crystal; symmetry; system; theory; remark; volume [Å³ per atom]; measured
V3Cu4; P6/mmm; -; HSE06 hybrid DFT; -; 13; -
SrCa₅P₃At₃; Cm; at 6 GPa; PET-MAD-S 1.6 (machine-learned potential); -; 28; -
spinel ZnGa2O4; Fd-3m; -; GFN1-xTB (tight binding); -; 12; -
BaCd2; P6/mmm; -; optB88-vdW; -; 32; -
HgIn₄Sb₄S; R3m; -; DFT (PBEsol); -; 33; -
CaPtAs; P6̄m2; -; rSCAN; -; 21; -
MgPbSe₂; Pmn2₁; -; PET-OMAD-S (machine-learned potential); -; 26; -
Sr₂ZnCd₃Pb₂Si₂; C2; -; DFT (PBEsol); -; 25; -
CaLaRhNi; Amm2; -; DFT-LDA; -; 21; -
NaBeP; P6̄m2; -; MS2; -; 17; -
YScIn₂N₄; I4/mmm; at 8 GPa; r2SCAN+D3(BJ)-ATM+SOC; -; 12; -
ordered NaCl₀.₅Br₀.₅; R3̄m; -; PET-OMAD-S (machine-learned potential); -; 24; -
wurtzite ZnSe; -; +1% (112̄0) biaxial strain; Stillinger-Weber (force field); -; 23; unstrained ZnSe (P63mc): volume = 22.39 Å³/atom (diffraction)
V₆RhPd; Pm3̄; -; BEEF-vdW; -; 14; -
Cs₂NaZnF₆; Fm3̄m; at 4 GPa; DFT (PBEsol); -; 15; -
O; Cmcm; -; DFT-LDA; -; 10; -
PdAuAgIn; Pmmm; -; BLYP; doubtful: it relaxed to a cell whose proportions differ from the given one's by over 8%; 20; -
TiGe2O6; P-31m; -; TM; -; 10; -
Pd₉InSb₂; P3̄m1; -; rev-vdW-DF2; -; 16; -
TaTiNi2Ge4; P4mm; at 10 GPa; HSE12s; -; 14; -
Ga₂AlBN₄; P4̄2m; -; DFT-LDA; -; 10; -
Zr₂Cr₃Ir; R3̄m; -; r2SCAN+rVV10; -; 15; -
CaZnGa; P6₃/mmc; at 0.5 GPa; DFT-LDA; -; 20; -
MgCdTe2; P-4m2; +1.2% biaxial strain in the (001) plane; r2SCAN meta-GGA; -; 35; -
ordered W₀.₅Mo₀.₅Rh; P4/mmm; -; r2SCAN meta-GGA; -; 15; -
Zr₃Zn; Pm3̄n; -; PET-OMAD-S (machine-learned potential); -; 20; -
InZr₃; I4/mmm; -; MS-B86bl; -; 22; InZr3 (Pm-3m): volume = 22.18 Å³/atom (diffraction)
ZrAuZn₂; P4/mmm; -; HSE06 hybrid DFT; -; 18; -
Ge₂Sn₃Si₂C; Amm2; -; SCAN+rVV10; -; 23; -
CdSe; P2₁/m; at 1.5 GPa; DFT (PBEsol); -; 27; CdSe (P63mc) at ambient pressure: volume = 28.05 Å³/atom (diffraction)
In₂B₄As₃Bi₃; P3m1; -; DFT-LDA; -; 21; -
Cd₃Zn₂Sn; P4/mmm; -; HSE06 hybrid DFT; -; 21; -